| compound | space group | system | functional | remark | result | observed |
|---|---|---|---|---|---|---|
| orthorhombic BaCuSTe2Y | Cmcm | - | HSE06 + spin-orbit coupling | - | intrinsic σ/τ along the a axis at 600 K 0.00018 ×10¹⁸ per Ω m s; intrinsic σ/τ along the a axis at 900 K 0.011 ×10¹⁸ per Ω m s; σb/τ (undoped, 600 K) 9e-05 ×10¹⁸ per Ω m s; σb/τ (undoped, 900 K) 0.0056 ×10¹⁸ per Ω m s; undoped electrical conductivity over relaxation time along the c axis at 600 K 5e-05 ×10¹⁸ per Ω m s; undoped electrical conductivity over relaxation time along the c axis at 900 K 0.0029 ×10¹⁸ per Ω m s | - |
| Ba2ZnAs2 | Ibam | at 300 K | r2SCAN+rVV10 | - | lattice thermal conductivity 1.6 W m-1 K-1; phonon thermal conductivity of the isotopically pure crystal 1.6 W m-1 K-1; lattice thermal conductivity including grain-boundary scattering (100 nm grains) 1.2 W m-1 K-1; lattice thermal diffusivity (D_lat) 1.2 mm²/s; volumetric heat capacity at constant volume 1.33 MJ/(m³ K); heat-capacity-weighted anharmonic linewidth (% of frequency) 2.4 | - |
| tetragonal copper indium selenide | I-42m | at 300 K | r2SCAN+rVV10 | - | lattice thermal conductivity 2.1 W m-1 K-1; phonon thermal conductivity of the isotopically pure crystal 2.1 W m-1 K-1; lattice thermal conductivity including grain-boundary scattering (100 nm grains) 1.6 W m-1 K-1; lattice thermal diffusivity (D_lat) 1.4 mm²/s; volumetric heat capacity at constant volume 1.54 MJ/(m³ K); heat-capacity-weighted anharmonic linewidth (% of frequency) 4.1 | CuInSe2 (I-42d): thermal conductivity 0.086 W/(cm K) (273 K) |
| AlC2Ta3 MAX phase | - | at 600 K | r2SCAN meta-GGA | - | median MFP of heat-carrying phonons 43 nm; median speed of heat-carrying phonons 2.3 km/s; median τ of heat-carrying phonons 20 ps | - |
| tetragonal Ba2O6Sc2Sr | I4/mmm | conduction electrons | r2SCAN + spin-orbit coupling | - | (S²σ/τ)_max at T = 300 K 5.8 ×10¹⁰ W/(m K² s); (S²σ/τ)_max at T = 600 K 11 ×10¹⁰ W/(m K² s); (S²σ/τ)_max at T = 900 K 17 ×10¹⁰ W/(m K² s) | - |
| orthorhombic molybdenum dioxydifluoride | Cmcm | conduction electrons | HSE06 + spin-orbit coupling | - | absolute Seebeck coefficient S(T = 600 K) at doping level N = 1e+18 cm⁻³ -683 uV/K; absolute Seebeck coefficient S(T = 600 K) at doping level N = 1e+19 cm⁻³ -485 uV/K; absolute Seebeck coefficient S(T = 600 K) at doping level N = 1e+20 cm⁻³ -289 uV/K; absolute Seebeck coefficient S(T = 600 K) at doping level N = 1e+21 cm⁻³ -120 uV/K | - |
| orthorhombic BaMn3O12P3 | Imma | - | r2SCAN+U and HSE06 | - | high-frequency dielectric constant 3.27; phonon contribution to the static permittivity 5.84; refractive index 1.81; linear birefringence 0.188; R (below Eg) 0.083; electronic polarizability volume 25.2 Å³ per formula unit | - |
| triclinic AlCu2InS2Se2 | P1 | holes | HSE06 + spin-orbit coupling | - | absolute Seebeck coefficient S(T = 900 K) at doping level N = 1e+18 cm⁻³ 747 uV/K; absolute Seebeck coefficient S(T = 900 K) at doping level N = 1e+19 cm⁻³ 549 uV/K; absolute Seebeck coefficient S(T = 900 K) at doping level N = 1e+20 cm⁻³ 354 uV/K; absolute Seebeck coefficient S(T = 900 K) at doping level N = 1e+21 cm⁻³ 177 uV/K | - |
| monoclinic BaF2O5TeW | P2_1/c | - | HSE06 hybrid DFT | - | high-frequency dielectric constant 3.45; refractive index 1.86; linear birefringence 0.246; R (below Eg) 0.090; electronic polarizability volume 16.4 Å³ per formula unit | - |
| orthorhombic AlHo2Si2 | Immm | - | r2SCAN meta-GGA | - | resistivity ρ at 300 K 25.0 μΩ-cm | - |
| trigonal Ca2MnO3 | P-3m1 | - | r2SCAN+U and HSE06 | - | static relative permittivity 17.3 | - |
| tetragonal BiCa4OP | I4mm | at 300 K | r2SCAN meta-GGA | - | third- to second-order force ratio F3/F2 in percent at classical thermal displacements 16; four-phonon scattering as a percentage of all scattering of heat-carrying phonons 12; off-diagonal contribution to lattice thermal conductivity in percent 8 | - |
| stannite copper cadmium tin sulphide | I-42m | - | r2SCAN meta-GGA | - | average on-site force constant of Cu 55 N/m; average on-site force constant of Cd 93 N/m; average on-site force constant of Sn 206 N/m; average on-site force constant of S 137 N/m | - |
| PrNiIn | P-62m | - | r2SCAN meta-GGA | - | Pr-projected mean phonon frequency 96 cm-1; Ni-projected mean phonon frequency 119 cm-1; In-projected mean phonon frequency 109 cm-1 | - |
| quartz-type boron arsenate | - | at 600 K | r2SCAN meta-GGA | - | phonon frequency at which cumulative κ_lat reaches 50% of the total 75 cm-1; phonon frequency at which cumulative κ_lat reaches 90% of the total 185 cm-1 | - |
| hexagonal In2N2Sr | P6_3/mmc | at 600 K | r2SCAN meta-GGA | - | wavenumber below which modes carry 50% of the heat in a polycrystal with 100 nm grains 98 cm-1; wavenumber below which modes carry 90% of the heat in a polycrystal with 100 nm grains 167 cm-1 | - |
| monoclinic silicon(IV) oxide | Cc | - | r2SCAN meta-GGA | signs depend on the cell's orientation | r42 Pockels coefficient 0.12 pm/V; r51 Pockels coefficient -0.10 pm/V; r13 Pockels coefficient -0.10 pm/V; r33 Pockels coefficient -0.01 pm/V | - |
| monoclinic O12V5 | C2 | - | r2SCAN+U and HSE06 | - | elastic modulus c44 24.6 GPa; elastic modulus c55 24.6 GPa; elastic modulus c66 39.0 GPa; elastic modulus c15 -4.6 GPa; elastic modulus c25 2.4 GPa; elastic modulus c35 -2.4 GPa | - |
| K3Ho(PO4)2 | P21/m | at 300 K | r2SCAN meta-GGA | - | median MFP of heat-carrying phonons 12 nm; median speed of heat-carrying phonons 2.6 km/s; median τ of heat-carrying phonons 4.0 ps | - |
| Tl3SbS3 | R3m | - | r2SCAN + spin-orbit coupling | The undoped crystal's own electrons and holes change the coefficient by 10 μV/K or more up to 10¹⁸ per cm³ at 900 K, and the second set's often at heavier doping and lower temperature too. Those values hang on the gap, and on giving electrons and holes the same relaxation time. r2SCAN usually makes a gap too narrow. HSE06 gives these bands a gap of 1.58 eV | intrinsic conductivity per unit relaxation time (σ/τ) at T = 900 K 0.0036 ×10¹⁸ per Ω m s | - |
| trigonal FeIrO6Sc | P-31c | at 300 K | r2SCAN+U | - | median MFP of heat-carrying phonons 38 nm; median speed of heat-carrying phonons 3.2 km/s; median τ of heat-carrying phonons 10 ps | - |
| monoclinic FeRbS2 | C2/c | - | r2SCAN+rVV10 | - | average on-site force constant of Rb 28 N/m; average on-site force constant of Fe 206 N/m; average on-site force constant of S 121 N/m | - |
| double perovskite lanthanum zinc titanate | - | - | r2SCAN meta-GGA | without LO-TO splitting | top zone-centre optical mode 700 cm-1 | - |
| alpha-elemental boron | - | - | r2SCAN meta-GGA | - | average linear CTE at 100 K 0.3 ppm/°C; average linear CTE at 200 K 1.8 ppm/°C; average linear CTE at 300 K 3.6 ppm/°C; average linear CTE at 400 K 4.9 ppm/°C; average linear CTE at 500 K 5.9 ppm/°C; average linear CTE at 700 K 6.9 ppm/°C | B (phase not stated): linear thermal expansion coefficient 5 10⁻⁶/K (296 K, boron fibre, density 2.4 g/cm3) |
| hexagonal AgAsSr | P6_3/mmc | - | r2SCAN meta-GGA | - | phonon band center 112 cm-1; equivalent Debye temperature for the first phonon frequency moment 215 K; widest phononic band gap 0 cm-1; zero-point energy 20.8 meV atom⁻¹; cV(298 K) 0.269 J/(g K) | Debye temperature 220 K (single crystal, calorimetric, low-temperature Cp/T fit with T^3 and T^5 terms) |
| rhombohedral As3Se4 | R-3m | - | r2SCAN+rVV10 | has imaginary modes; without LO-TO splitting | top zone-centre optical mode 212 cm-1 | - |
| monoclinic MnNiO7P2 | C2 | - | r2SCAN+U | - | average on-site force constant of Ni 176 N/m; average on-site force constant of Mn 138 N/m; average on-site force constant of P 1001 N/m; average on-site force constant of O 364 N/m | - |
| NaAlGe | P4/nmm | holes | r2SCAN + spin-orbit coupling | The undoped crystal's own electrons and holes change the coefficient by 10 μV/K or more up to 10²⁰ per cm³ at 300 K, up to 10²¹ at 600 K and up to 10²¹ at 900 K, and the second set's often at heavier doping and lower temperature too. Those values hang on the overlap, and on giving electrons and holes the same relaxation time. r2SCAN can close a real gap. HSE06 gives these bands no gap | absolute Seebeck coefficient S(T = 900 K) at doping level N = 1e+18 cm⁻³ 50 uV/K; absolute Seebeck coefficient S(T = 900 K) at doping level N = 1e+19 cm⁻³ 52 uV/K; absolute Seebeck coefficient S(T = 900 K) at doping level N = 1e+20 cm⁻³ 61 uV/K; absolute Seebeck coefficient S(T = 900 K) at doping level N = 1e+21 cm⁻³ 74 uV/K | - |
| monoclinic CrO6Y2 | C2/c | - | r2SCAN meta-GGA | - | average on-site force constant of Y 184 N/m; average on-site force constant of Cr 1017 N/m; average on-site force constant of O 234 N/m | - |
| triclinic Al11NO15 | P1 | - | r2SCAN meta-GGA | - | formation energy -3.13 eV atom⁻¹ | - |
| magnetoplumbite-type lead hexaaluminate | - | - | r2SCAN meta-GGA | has imaginary modes; without LO-TO splitting | top zone-centre optical mode 882 cm-1 | - |
| rhombohedral Ba2BrN | R-3m | conduction electrons | HSE06 + spin-orbit coupling | - | (S²σ/τ)_max at T = 300 K 11 ×10¹⁰ W/(m K² s); (S²σ/τ)_max at T = 600 K 31 ×10¹⁰ W/(m K² s); (S²σ/τ)_max at T = 900 K 55 ×10¹⁰ W/(m K² s) | - |